How well do first-principles methods describe KPb2C2O6F (P63/mmc)?

Lattice constant a: calculated: HSE06+D3 5.296 Å | experiment: 5.3 Å
Band gap: calculated: r2SCAN+D3(BJ) 3.72 eV; r2SCAN+rVV10 3.69 eV; HSE06+D3 4.44 eV; vdW-DF-C09 2.96 eV; DFT-LDA 3.02 eV; TASK 4.77 eV; HSE06 hybrid DFT 4.47 eV; rVV10 3.05 eV | experiment: 3.9 eV (UV-vis absorption edge)